trigonal Hg2 Mg1 Se3 (space group #164) / PET-OMAD-S (machine-learned potential) / atomic volume: 22 A^3/atom
tetragonal Co1 Ta2 (space group #140), (110) in-plane biaxial strain of -1% / r2SCAN meta-GGA / atomic volume: 15 A^3/atom [experiment: unstrained Co1 Ta2 (I4/mcm): volume = 15.49 Å³/atom (diffraction)]
orthorhombic Nb1 Pd4 Ta1 (space group #65), (001) in-plane biaxial strain of +2% / HSEsol / atomic volume: 16 A^3/atom
rhombohedral Bi1 Cl6 Na1 (space group #166) / PET-OMat-S (machine-learned potential) / atomic volume: 35 A^3/atom
triclinic C7H10Se5 (space group #1) / DFT-LDA / atomic volume: 12 A^3/atom
ScTl3C3 (space group P63/mmc) / DFT (PBEsol) / atomic volume: 17 A^3/atom
VMoS3Se (space group P3m1) / HSE06+D3(BJ) / atomic volume: 17 A^3/atom
orthorhombic Mo1 Pb2 Ti3 (space group #65) / r2SCAN meta-GGA / atomic volume: 19 A^3/atom
CoNiAl (space group P3m1) / PET-OMat-S (machine-learned potential) / atomic volume: 12 A^3/atom
cubic Ge1 Mg2 S4 (space group #227) / DFT (PBEsol) / atomic volume: 19 A^3/atom
Sn4Cd4Te3Se5 (space group Cmm2) / rev-vdW-DF2 / atomic volume: 31 A^3/atom
rhombohedral In1 Sb1 Se1 Te2 (space group #160), under 2 GPa pressure / PET-OMAD-S+D3(BJ) (machine-learned potential) / atomic volume: 26 A^3/atom
CoCu2Al2 (space group I4/mmm) / EAM (force field) / atomic volume: 14 A^3/atom
monoclinic Br1 F1 Ge1 (space group #12) / rev-vdW-DF2 / atomic volume: 24 A^3/atom
hexagonal Ag1 Au2 Ca3 Tl3 (space group #189), (0001) in-plane biaxial strain of -1.5% / MACE-MPA-0 (machine-learned potential) / atomic volume: 25 A^3/atom
V4Mn3Ru (space group Pmmm) / r2SCAN meta-GGA / atomic volume: 12 A^3/atom